Within DFT (r2SCAN), Co4GaAlSn2 (Pmmm) is found to have a net moment of 0.4 μB/atom.
Within DFT (r2SCAN), BaCu3O4 (Cmmm) is found to have a net moment of 0.1 μB/atom.
CrAu5 (Cmmm) (-2.25% biaxial strain in the (001) plane) was studied in DFT (LDA), where its net moment equals 0.0 μB/atom.
Within DFT (r2SCAN), CaRh2O6 (P-31m) is found to have a net moment of 0.4 μB/atom.
Fe2Co (I4/mmm) (at 8 GPa) was studied in AM05, where its net moment equals 2.3 μB/atom.
Within DFT (r2SCAN), PtNO2F6 (Cmmm) (at 1 GPa) is found to have a net moment of 0.1 μB/atom.
Within hybrid DFT (HSE06), Co2Al2SnSi (Imma) is found to have a net moment of 0.2 μB/atom.
Ni2CoGa (F-43m) was studied in OFR2, where its net moment equals 0.5 μB/atom.
B19 TiAu (-2% biaxial strain in the (100) plane) was studied in TPSS, where its net moment equals 0.5 μB/atom.
Fe3Co2 (Fmmm) was studied in DFT (LDA), where its net moment equals 2.1 μB/atom.
Ba2LaRuO6 (P-1) was studied in rev-vdW-DF2 (remark: not the ground state), where its net moment equals 0.3 μB/atom.
VSeBr (P2_1/m) was studied in HSE06+D3(BJ), where its net moment equals 0.7 μB/atom.
Within DFT (PBEsol), Y4Co4InGa (C2/m) is found to have a net moment of 0.1 μB/atom.
CoPt5Ni2 (I4/mmm) was studied in DFT (r2SCAN), where its net moment equals 0.7 μB/atom.
MgZrFe4 (F-43m) was studied in DFT (r2SCAN), where its net moment equals 1.3 μB/atom.
Within TM, Ca2Co3Au (R-3m) (+2% biaxial strain in the (10-10) plane) is found to have a net moment of 0.6 μB/atom.
NbV2Au9 (P-3m1) was studied in DFT (PBEsol), where its net moment equals 0.7 μB/atom.
Within DFT (r2SCAN), CaMnF6 (R-3) (+1.5% biaxial strain in the (0001) plane, other dimensions held) (remark: doubtful: it relaxed to a cell whose proportions differ from the given one's by over 8%) is found to have a net moment of 0.4 μB/atom.
In the lab, unstrained Cu2MnSnS4 (I-42m) shows a saturation moment per atom of 0.5875 μB (in a saturating field, 1.4 K, vibrating-sample magnetometry). Within DFT (PBEsol), Cu2MnSnS4 (copper manganese tin sulfide) (I-4) (on the lattice of Cu2MgSnS4) is found to have a net moment of 0.6 μB/atom.
NbMn4Cd (F-43m) (on the lattice of NbMn4In) was studied in WC, where its net moment equals 1.4 μB/atom.
Experimentally, unstrained MnCo2Si (L2_1 Heusler, Fm-3m) has a saturation moment per atom of 1.242 μB (5 K, SQUID magnetometry). Within DFT (r2SCAN), Heusler MnCo2Si (Fm-3m) (+0.5% biaxial strain in the (001) plane) is found to have a net moment of 1.2 μB/atom.
MnPd3O6 (Cmmm) was studied in r²SCAN+rVV10, where its net moment equals 0.4 μB/atom.
Within BLYP+SOC, Sr2RuBO6 (Fm-3m) (remark: not the ground state) is found to have a net moment of 0.2 μB/atom.
Experiment gives unstrained Fe0.5Co0.5 (Pm-3m) a saturation moment per atom of 2.42 μB (magnetization). Within hybrid DFT (HSE06), B2 CoFe (+2.4% biaxial strain in the (110) plane, other dimensions held) is found to have a net moment of 2.5 μB/atom.
TiZrVSe6 (R3) (on the lattice of TiZrSnSe6) was studied in hybrid DFT (HSE06), where its net moment equals 0.2 μB/atom.
NaTlFe2Te4 (C2) was studied in PBE0, where its net moment equals 0.0 μB/atom.
CoZnSn2O6 (R3) was studied in PBEsol+SOC, where its net moment equals 0.3 μB/atom.
Mn2FeGe (F-43m) was studied in DFT (LDA) (remark: doubtful), where its net moment equals 0.5 μB/atom.
Within DFT (PBEsol), K2NiF4-type Sr2VO4 is found to have a net moment of 0.1 μB/atom.
Within optB86b-vdW, Co4Al3Ge (P4/mmm) (-2% biaxial strain in the (001) plane) is found to have a net moment of 0.1 μB/atom.
Within DD-r²SCANH, MnAlF5 (Immm) (+2.4% biaxial strain in the (100) plane) is found to have a net moment of 0.7 μB/atom.
V3S5Se (P3m1) was studied in HSE06+D3(BJ), where its net moment equals 0.3 μB/atom.